Relaxed structures from a DFT study of interstitial Ti in ZnSe (F-43m)

They can include metastable forms and reference structures, such as a clean host or a free molecule. Learned potentials proposed many of the starting structures, and made any amorphous part.

A periodic cell (27 Se, 1 Ti and 27 Zn atoms, charge +2, net moment 2 μB), relaxed in DD-RSH-CAM:
55
Lattice="-8.4998 0 8.4998 0 8.4998 8.4998 -8.4998 8.4998 0" pbc="T T T"
Zn -0.002 0.005 0.003
Zn -5.691 5.69 0.005
Zn -2.808 0.013 2.811
Zn -5.658 2.845 2.843
Zn -8.484 5.693 2.806
Zn -2.843 5.664 2.844
Zn -8.499 11.317 2.819
Se -7.07 7.074 4.246
Se -4.249 4.247 4.252
Se -9.922 9.922 4.251
Zn -8.509 8.488 5.599
Zn -5.693 0.014 5.695
Zn -8.49 2.812 5.688
Zn -2.842 2.845 5.66
Zn -5.656 5.664 5.658
Zn -0.004 5.69 5.692
Zn -11.171 5.835 5.811
Zn -5.859 11.16 5.859
Se -7.07 4.242 7.073
Se -4.24 7.074 7.072
Se -12.75 9.92 7.075
Se -9.918 12.743 7.077
Se -9.832 7.15 7.179
Se -7.177 9.8 7.184
Zn -11.317 2.82 8.499
Zn -5.688 2.811 8.491
Zn -8.5 5.583 8.503
Zn -2.804 5.693 8.487
Zn -11.407 8.494 8.501
Zn -5.592 8.488 8.511
Zn -8.508 11.384 8.509
Se -7.174 7.153 9.833
Se -9.843 9.815 9.846
Se -9.928 4.239 9.931
Se -12.759 7.07 9.93
Se -15.586 9.915 9.915
Se -4.246 9.923 9.926
Se -7.074 12.744 9.922
Se -9.913 15.582 9.917
Se -12.746 12.744 9.96
Zn -5.813 5.834 11.176
Zn -11.16 11.2 11.161
Zn -14.184 8.509 11.316
Zn -8.499 8.494 11.407
Se -9.957 12.745 12.749
Se -9.926 7.07 12.761
Se -7.072 9.92 12.752
Se -12.758 9.989 12.76
Se -15.513 12.735 12.768
Ti -12.75 12.74 12.753
Se -12.752 15.532 12.756
Zn -11.314 8.511 14.183
Se -12.763 12.737 15.514
Se -9.912 9.915 15.588
Se -15.587 15.585 15.589

A periodic cell (27 Se, 1 Ti and 27 Zn atoms, charge +1, net moment 3 μB), relaxed in DD-RSH-CAM:
55
Lattice="-8.4998 0 8.4998 0 8.4998 8.4998 -8.4998 8.4998 0" pbc="T T T"
Zn -5.664 2.84 2.838
Zn -2.838 5.666 2.839
Zn -11.32 8.501 2.824
Zn -8.494 11.324 2.832
Se -7.077 7.071 4.245
Se -4.25 4.246 4.253
Se -9.922 9.917 4.251
Zn -8.501 8.495 5.615
Zn -5.679 0.001 5.681
Zn -2.837 2.84 5.665
Zn -5.663 5.666 5.664
Zn -8.497 14.177 5.686
Zn -11.21 5.801 5.792
Zn -5.801 11.207 5.802
Se -7.073 4.235 7.076
Se -4.24 7.071 7.079
Se -12.752 9.917 7.079
Se -9.919 12.746 7.082
Se -9.847 7.135 7.157
Se -7.143 9.837 7.15
Zn -8.501 0.012 8.501
Zn -8.499 5.597 8.503
Zn -11.389 8.495 8.501
Zn -5.608 8.494 8.504
Zn -14.17 11.325 8.507
Zn -2.831 11.326 8.496
Zn -8.5 11.375 8.502
Zn -11.315 14.177 8.504
Zn -5.685 14.178 8.499
Se -7.151 7.137 9.85
Se -9.925 4.235 9.929
Se -12.758 7.071 9.926
Se -9.853 9.837 9.858
Se -15.583 9.915 9.918
Se -4.245 9.918 9.927
Se -12.74 12.747 9.94
Se -7.079 12.747 9.923
Se -9.912 15.587 9.914
Zn -5.789 5.799 11.212
Zn -11.201 11.209 11.2
Zn -14.176 8.507 11.326
Zn -8.503 14.179 11.318
Zn -8.498 8.494 11.392
Se -9.94 12.749 12.742
Se -9.922 7.07 12.761
Se -12.75 9.941 12.751
Se -7.076 9.918 12.756
Se -15.56 12.746 12.762
Ti -12.751 12.757 12.751
Se -12.748 15.563 12.753
Zn -11.326 8.508 14.175
Zn -8.507 11.326 14.17
Se -9.917 9.916 15.584
Se -12.759 12.748 15.563
Se -15.588 15.587 15.59

A periodic cell (27 Se, 1 Ti and 27 Zn atoms, charge -1, net moment 1 μB), relaxed in DD-RSH-CAM with forces of up to 0.14 eV/Å left:
55
Lattice="-8.4998 0 8.4998 0 8.4998 8.4998 -8.4998 8.4998 0" pbc="T T T"
Zn -2.879 2.914 0.04
Zn -0.08 0.084 0.059
Zn -5.665 5.732 0.243
Zn -2.85 0.049 2.841
Zn -8.513 5.714 2.827
Zn -5.664 2.842 2.859
Zn -0.071 2.796 2.855
Zn -5.705 8.504 2.869
Se -4.228 4.243 4.263
Se -7.095 7.08 4.263
Se -9.898 9.876 4.303
Zn -5.653 0.219 5.717
Zn -8.504 2.836 5.735
Zn -5.677 5.651 5.659
Zn -0.193 5.766 5.711
Zn -2.881 8.53 5.657
Zn -11.335 11.303 5.679
Zn -8.492 8.467 5.798
Se -9.906 6.919 6.928
Se -6.957 9.942 7.005
Se -7.082 4.258 7.111
Se -4.256 7.079 7.069
Se -9.909 12.715 7.107
Se -12.696 9.942 7.202
Zn -11.235 8.302 8.355
Zn -8.396 11.293 8.427
Zn -5.674 2.863 8.517
Zn -2.833 5.662 8.456
Zn -8.49 5.793 8.52
Zn -5.691 8.491 8.513
Se -9.737 9.706 9.742
Se -9.874 4.265 9.934
Se -15.592 9.936 9.941
Se -4.266 9.937 9.917
Se -12.619 12.659 9.865
Se -7.113 12.738 9.949
Se -9.957 15.586 9.916
Se -6.89 6.971 9.99
Se -12.715 7.188 10.009
Zn -11.155 11.082 11.101
Zn -11.313 5.668 11.325
Zn -8.36 8.399 11.312
Zn -13.869 14.03 11.477
Se -12.694 9.885 12.648
Se -9.781 12.549 12.57
Se -15.905 12.999 12.616
Se -9.96 7.175 12.73
Se -7.119 9.945 12.764
Se -12.673 15.832 12.96
Zn -12.05 12.946 13.127
Zn -14.045 11.434 14.051
Ti -14.052 13.981 14.177
Se -9.984 9.946 15.599
Se -15.606 15.627 15.639
Se -12.385 13.297 15.956

A periodic cell (27 Se, 1 Ti and 27 Zn atoms), relaxed in DD-RSH-CAM:
55
Lattice="-8.4998 0 8.4998 0 8.4998 8.4998 -8.4998 8.4998 0" pbc="T T T"
Zn -2.807 0.076 2.814
Se -7.075 7.062 4.209
Se -4.25 4.243 4.253
Se -9.893 9.946 4.258
Zn -8.538 8.435 5.597
Zn -5.69 0.076 5.692
Zn -5.662 5.681 5.664
Zn -11.274 5.784 5.718
Zn -11.328 11.343 5.675
Zn -8.481 14.152 5.723
Zn -5.898 11.174 5.883
Se -7.07 4.239 7.072
Se -9.882 7.062 7.12
Se -4.206 7.06 7.08
Se -12.747 9.947 7.107
Se -9.895 12.716 7.109
Se -7.17 9.697 7.18
Zn -8.503 0.064 8.498
Zn -8.495 5.602 8.507
Zn -11.409 8.436 8.461
Zn -5.589 8.433 8.549
Zn -8.5 11.287 8.502
Zn -14.135 11.377 8.541
Zn -11.276 14.152 8.526
Zn -5.731 14.155 8.474
Se -9.826 9.698 9.829
Se -9.932 4.239 9.929
Se -12.796 7.06 9.923
Se -7.103 7.052 9.9
Se -4.248 9.948 9.899
Se -15.577 9.96 9.925
Se -7.105 12.718 9.896
Se -9.907 15.632 9.908
Se -12.631 12.699 9.959
Zn -11.115 11.173 11.112
Zn -11.34 5.681 11.337
Zn -5.706 5.771 11.303
Zn -14.154 8.564 11.346
Zn -5.673 11.342 11.327
Zn -8.521 14.155 11.275
Zn -8.456 8.434 11.409
Zn -16.966 11.374 11.365
Se -9.952 12.694 12.62
Se -7.103 9.947 12.75
Se -9.925 7.06 12.793
Se -12.747 10.061 12.756
Ti -12.733 12.854 12.77
Se -12.75 15.76 12.751
Se -15.55 12.699 12.866
Zn -8.54 11.379 14.131
Zn -11.344 8.561 14.157
Se -12.886 12.694 15.542
Se -9.925 9.965 15.575
Se -15.597 15.633 15.59
Zn -11.371 11.382 16.956

A periodic cell (27 Se, 1 Ti and 27 Zn atoms, net moment 2 μB), relaxed in DD-RSH-CAM:
55
Lattice="-8.4998 0 8.4998 0 8.4998 8.4998 -8.4998 8.4998 0" pbc="T T T"
Zn -5.668 2.84 2.834
Zn -2.842 5.673 2.841
Zn -11.323 8.504 2.829
Zn -8.49 11.339 2.849
Se -7.076 7.066 4.23
Se -9.92 9.919 4.25
Se -4.25 4.241 4.252
Zn -8.502 8.483 5.605
Zn -5.674 0.004 5.678
Zn -2.834 2.84 5.668
Zn -5.66 5.673 5.66
Zn -8.494 14.172 5.703
Zn -11.204 5.792 5.797
Zn -5.804 11.198 5.808
Se -7.068 4.233 7.071
Se -4.226 7.064 7.079
Se -12.753 9.919 7.081
Se -9.912 12.731 7.089
Se -9.843 7.134 7.159
Se -7.146 9.81 7.151
Zn -8.502 0.044 8.499
Zn -8.499 5.589 8.502
Zn -11.399 8.482 8.5
Zn -5.6 8.483 8.504
Zn -14.153 11.34 8.512
Zn -8.501 11.335 8.502
Zn -2.848 11.341 8.492
Zn -11.296 14.172 8.509
Zn -5.705 14.175 8.495
Se -7.153 7.134 9.848
Se -9.93 4.233 9.934
Se -12.774 7.066 9.925
Se -9.852 9.81 9.854
Se -15.582 9.939 9.92
Se -4.244 9.918 9.926
Se -7.088 12.732 9.915
Se -12.724 12.753 9.947
Se -9.908 15.606 9.909
Zn -5.79 5.796 11.212
Zn -11.194 11.197 11.198
Zn -14.176 8.523 11.326
Zn -8.507 14.175 11.299
Zn -8.498 8.483 11.399
Se -9.943 12.755 12.727
Se -9.923 7.064 12.774
Se -12.751 9.947 12.751
Se -7.077 9.918 12.756
Se -15.555 12.753 12.777
Ti -12.748 12.757 12.753
Se -12.746 15.569 12.755
Zn -11.326 8.521 14.175
Zn -8.51 11.341 14.154
Se -9.92 9.94 15.581
Se -12.776 12.755 15.559
Se -15.594 15.606 15.593

A periodic cell (27 Se, 1 Ti and 27 Zn atoms, charge -2, net moment 2 μB), relaxed in DD-RSH-CAM with forces of up to 0.17 eV/Å left:
55
Lattice="-8.4998 0 8.4998 0 8.4998 8.4998 -8.4998 8.4998 0" pbc="T T T"
Zn -2.806 0.166 2.781
Zn -5.657 2.838 2.873
Zn -8.531 5.763 2.89
Se -4.215 4.26 4.248
Se -7.025 7.133 4.226
Se -9.847 9.976 4.248
Zn -5.637 0.237 5.631
Zn -8.491 2.841 5.682
Zn -5.667 5.671 5.653
Zn -8.502 8.485 5.677
Zn -11.293 11.36 5.678
Zn -6.428 11.879 6.295
Se -9.832 6.988 6.916
Se -7.076 4.264 7.08
Se -4.226 7.102 7.057
Se -12.67 9.938 7.133
Se -9.839 12.739 7.106
Se -7.1 9.764 7.173
Se -12.051 4.874 7.337
Zn -5.931 13.522 8.209
Zn -2.777 5.703 8.434
Zn -11.328 8.213 8.354
Zn -11.296 2.932 8.485
Zn -5.652 2.859 8.458
Zn -8.437 5.849 8.516
Zn -8.487 0.118 8.568
Zn -5.651 8.403 8.609
Zn -8.53 11.21 8.576
Se -12.912 6.982 9.788
Se -9.886 9.618 9.817
Se -12.549 12.626 9.775
Se -9.838 4.3 9.93
Se -4.253 10.008 9.853
Se -9.918 15.638 9.912
Se -15.513 9.967 9.961
Se -7.204 12.677 10.047
Se -6.828 6.886 10.067
Zn -11.391 5.721 11.21
Zn -11.217 11.066 11.184
Zn -8.476 2.881 11.318
Zn -8.37 8.336 11.273
Zn -14.012 8.501 11.31
Zn -13.523 13.774 11.659
Se -9.821 12.571 12.592
Se -10.025 7.16 12.691
Se -7.136 9.925 12.701
Se -15.808 13.019 12.663
Se -12.816 10.052 12.794
Se -12.603 15.895 12.845
Zn -12.096 12.637 13.44
Zn -11.4 8.604 14.098
Zn -8.644 5.856 14.197
Ti -13.964 14.174 14.22
Se -9.928 9.927 15.59
Se -15.608 15.75 15.569

A periodic cell (27 Se, 1 Ti and 27 Zn atoms, charge -1, net moment 3 μB), relaxed in DD-RSH-CAM:
55
Lattice="-8.4998 0 8.4998 0 8.4998 8.4998 -8.4998 8.4998 0" pbc="T T T"
Zn -0.123 0.106 0.09
Zn -2.862 2.877 0.064
Zn -5.799 5.67 0.186
Zn -0.064 2.79 2.84
Zn -5.719 8.437 2.82
Zn -5.645 2.843 2.859
Zn -8.544 5.721 2.902
Zn -11.355 8.507 2.911
Se -4.211 4.261 4.242
Se -7.091 7.086 4.29
Se -9.891 9.89 4.307
Zn -5.617 0.084 5.665
Zn -8.457 2.78 5.705
Zn -5.661 5.647 5.655
Zn -2.798 8.43 5.657
Zn -11.326 11.336 5.671
Zn -8.406 8.555 5.819
Zn -8.555 14.186 5.783
Se -9.913 7.034 6.874
Se -6.854 10.094 6.917
Se -7.071 4.236 7.092
Se -4.241 7.059 7.085
Se -12.706 9.92 7.121
Se -9.944 12.739 7.132
Se -12.254 4.877 7.618
Zn -8.568 5.753 8.404
Zn -11.25 8.347 8.382
Zn -5.664 8.582 8.417
Zn -8.344 11.363 8.384
Zn -14.157 11.334 8.506
Zn -11.376 14.141 8.535
Se -9.791 9.829 9.721
Se -7.058 7.122 9.807
Se -9.839 4.261 9.933
Se -12.76 7.133 9.944
Se -15.588 9.926 9.944
Se -4.247 9.905 9.946
Se -12.734 12.698 9.966
Se -7.154 12.731 10.035
Se -9.966 15.578 9.953
Zn -11.21 11.163 11.171
Zn -11.305 5.691 11.289
Zn -5.669 5.737 11.26
Zn -8.463 8.486 11.281
Se -12.618 9.71 12.58
Se -9.821 12.565 12.649
Se -15.752 12.906 12.61
Se -9.862 7.076 12.74
Se -7.066 9.892 12.734
Se -12.739 15.528 12.822
Zn -11.929 13.029 13.629
Zn -13.859 11.405 13.765
Ti -14.201 13.876 14.462
Se -9.991 9.941 15.582
Se -15.632 15.766 15.645

A periodic cell (27 Se and 27 Zn atoms), relaxed in DD-RSH-CAM with forces of up to 0.13 eV/Å left:
54
Lattice="-8.4998 0 8.4998 0 8.4998 8.4998 -8.4998 8.4998 0" pbc="T T T"
Zn -2.835 5.642 2.831
Zn -5.665 8.476 2.818
Zn -8.492 11.323 2.833
Se -7.075 7.054 4.247
Se -9.906 9.894 4.249
Se -4.243 4.215 4.254
Zn -5.657 5.645 5.662
Zn -8.491 8.476 5.663
Zn -2.822 8.48 5.665
Zn -11.323 11.312 5.667
Zn -5.653 11.311 5.657
Zn -8.495 14.144 5.664
Se -7.066 4.207 7.069
Se -9.905 7.036 7.062
Se -4.234 7.05 7.077
Se -12.745 9.878 7.063
Se -7.061 9.886 7.074
Se -9.899 12.722 7.079
Zn -8.481 5.637 8.485
Zn -11.322 8.455 8.478
Zn -5.648 8.476 8.497
Zn -14.146 11.306 8.489
Zn -8.495 11.291 8.49
Zn -2.83 11.322 8.494
Zn -11.316 14.143 8.497
Zn -5.678 14.145 8.496
Zn -8.496 16.985 8.499
Se -9.909 4.226 9.911
Se -12.744 7.046 9.905
Se -7.062 7.045 9.911
Se -15.579 9.901 9.909
Se -9.905 9.863 9.912
Se -4.245 9.9 9.914
Se -12.733 12.72 9.913
Se -7.084 12.711 9.909
Se -9.913 15.561 9.917
Zn -8.484 8.457 11.332
Zn -11.318 11.29 11.319
Zn -5.666 11.314 11.334
Zn -14.152 14.14 11.325
Zn -8.493 14.149 11.322
Zn -11.325 16.99 11.331
Se -12.747 9.875 12.744
Se -7.072 9.882 12.748
Se -9.905 12.717 12.731
Se -12.737 15.555 12.742
Se -9.915 7.049 12.75
Se -15.572 12.726 12.752
Zn -8.491 11.307 14.155
Zn -11.331 14.126 14.15
Zn -14.162 16.967 14.156
Se -9.905 9.894 15.582
Se -12.754 12.729 15.586
Se -15.584 15.558 15.577
